First-principles data

Formula	Space group	System	Functional	Remark	Theoretical minimum direct band gap [eV]	experiment
Al3SbAs2	No. 156	using the Ga3SbAs2 cell parameters	PBEsol	-	0.711	-
InTe	No. 194	-	LDA (VWN)	doubtful: the gap is so narrow that the bands may be crossed or inverted	0.142	InTe (P63/mmc): band gap = 1.8 eV (film, 2 layers, scanning tunnelling spectroscopy)
MgZn3O4	P3m1	+1% biaxial strain in the (0001) plane	mBJ	-	2.979	MgZn3O4 (alloy, P63mc): band gap = 3.83 eV (film, optical absorption)
Ba2ZrTiO6	No. 225	-	LDA (VWN)	-	2.251	-
GaAl3O6	R-3	+2% biaxial strain in the (0001) plane, other dimensions held	PBEsol	-	3.971	GaAl3O6 (alloy, R-3c): band gap = 7.88 eV (film, XPS energy-loss onset)
KScHf2O6	No. 25	-	PBE+U	-	3.874	-
HfSnS2Se2	-	two-dimensional crystal	HSE06	doubtful: the step to a band edge, which was taken from another method's bands, may not hold here	1.080	-
YGaAl2N4	No. 156	using the InGaAl2N4 cell parameters	HSE03	-	3.453	-
InGaAl2N4	I-4	at 7.5 GPa	r2SCAN	-	2.787	-
Sn2SiGeSe8	-	two-dimensional crystal, strained +4.8% along both in-plane axes	revPBE	-	0.434	-
wurtzite AlAs	-	-	HSEsol	-	2.467	AlAs (F-43m): smallest direct gap = 2.9 eV (300 K)
MgZnO2	R-3m	-	PW91	-	3.275	MgZnO2 (alloy, P63mc): band gap = 4.5 eV (film)